| crystal | symmetry | case | functional | remark | result | expt. |
|---|---|---|---|---|---|---|
| PbI2 | No. 136 | (001) facet, film thickness 4.7 Å | LDA | doubtful: it includes the strain energy of another functional's geometry | surface energy 0.2 J/m2 | - |
| SrAl2Si2 | P-3m1 | - | PBE | doubtful: it includes the strain energy of another functional's geometry | formation energy -0.3 eV/atom | - |
| zinc-blende GaSb | - | substitutional Sn on the Sb site, site fraction 1/16 | PBEsol | doubtful | substitution energy 0.4 eV | - |
| MoMn | No. 65 | - | MACE-MPA-0 (machine-learned potential) | - | formation energy 0.1 eV/atom | - |
| lautite (CuAsS) | Pnma | (100) surface, 16.9 Å film | BLYP | doubtful: it includes the strain energy of another functional's geometry | surface energy 0.2 J/m2 | - |
| SnHfGe2 | No. 160 | substitutional In on the Hf site, site fraction 1/7 | PBE | - | density of states within about 0.4 eV of the Fermi level 0.339 states/eV per atom | - |
| AlBAs2 | P-4m2 | - | PBEsol+D3(BJ) | - | theoretical band gap 0.6 eV | - |
| r-BN | R3m | - | HSE06 | - | theoretical widest gap near the Fermi level 5.407 eV; theoretical gap between filled and empty levels 5.407 eV | optical gap = 5.95 eV (3-layer polytype, 8 K, micro-photoluminescence) |
| orthorhombic PtSi | No. 62 | - | PBEsol | - | volume 15 Å³/atom | volume = 14.95 Å³/atom (diffraction) |
| MoP | P-6m2 | - | PBEsol | - | density of states within about 0.2 eV of the Fermi level 0.384 states/eV per atom; mean Fermi velocity 6.316 10⁵ m/s | - |
| ordered Ge0.5Si0.5O2 | No. 4 | (100) facet, film thickness 13.2 Å | PBE | - | electron affinity 5.5 eV | - |
| zircon-type HfSiO4 | - | substitutional As on the O site, site fraction 1/24 | PBE | - | lattice constant c 6.132 Å; mean distance from the doped site to its nearest neighbour 2.140 Å; change in volume per atom 4.999 % | - |
| AlS | - | substitutional Ge on the Al site in a sheet, site fraction 1/18 | PBEsol | - | theoretical widest gap near the Fermi level 1.955 eV; theoretical gap between filled and empty levels 0.000 eV | - |
| 3R-MoTe2 | No. 160 | 2D sheet, 1 monolayer | PBE+D2 | - | ionization energy 4.8 eV | MoTe2 (P63/mmc): ionisation energy = 4.9 eV ((0001) face, photoemission) |
| MoRuSi | F-43m | - | LDA | - | density of states within about 0.2 eV of the Fermi level 0.181 states/eV per atom; mean Fermi velocity 3.574 10⁵ m/s | - |
| PtSn4-type IrSn4 | - | (110) facet, film thickness 5.6 Å | PBE | - | mean distance to the nearest neighbour 2.670 Å; distance between the film's outermost nuclei 3.679 Å; shortest distance between two atoms 2.612 Å | - |